| Compound | Space group | Theory | Result | experiment |
|---|---|---|---|---|
| pyrite-type PtAs$_2$ | - | rev-vdW-DF2 | energy of formation -0.5 eV per atom | formation enthalpy -176 kJ/mol (give or take 0.051, at 298 K, from decomposition pressures by torsion effusion) |
| hexagonal Pd$_3$Au | P6$_3$/mmc, No. 194 | r²SCAN | energy of formation 0.0 eV per atom | - |
| hcp Pt | - | r²SCAN | calculated band gap 0.0 eV | Pt (phase not stated): band gap 0 eV (a metal, no gap) |
| orthorhombic Tl$_2$HfO$_3$ | Cmcm, No. 63 | r2SCAN+rVV10 | volume 18 Å³ per atom | - |
| monoclinic Pr$_2$Si$_2$S$_7$ | P2$_1$/c, No. 14 | r²SCAN | energy of formation -1.5 eV per atom | - |
| Cu16Mg7PtSi8Se24S8 | Cm | r2SCANh | volume 21 Å³ per atom | - |
| tetragonal YHf$_2$VO$_8$ | I$\bar{4}$2m, No. 121 | r²SCAN | density 7.47 g/cm³; energy above competing phases 76 meV/atom; cohesive energy 7.16 eV/atom | - |
| monoclinic CoCr$_3$Cl$_{12}$ | P2, No. 3 | r2SCAN+U+rVV10 | density 3.05 g/cm³; energy above competing phases 24 meV/atom | - |
| cubic AgIn$_5$S$_8$ | - | r²SCAN | calculated least direct gap 0.51 eV | - |
| CsGaPo2 | I4/mcm | r²SCAN | volume 41 Å³ per atom | - |
| CsSrRu3IrAs4 | Pmm2 | r²SCAN | volume 22 Å³ per atom | - |
| cubic FeIr$_2$Be (110) surface | Fm$\bar{3}$m, No. 225 | r²SCAN | surface energy 2.7 J/m² | - |
| tetragonal HfGaAlSi (111) surface | I$\bar{4}$m2, No. 119 | r²SCAN | work function 4.2 eV | - |
| rhombohedral Si$_3$Te$_2$O$_{12}$ | R$\bar{3}$, No. 148 | HSE | energy of formation -1.9 eV per atom | - |
| CaCdBe2F8 | I-4 | HSE | calculated band gap 8.0 eV | - |
| tetragonal LiYAlPN$_4$ | I$\bar{4}$, No. 82 | PBEsol ΔSCF, scaled to measurement | estimated energy of Ce³⁺'s lowest 4f-5d absorption 2.61 eV | - |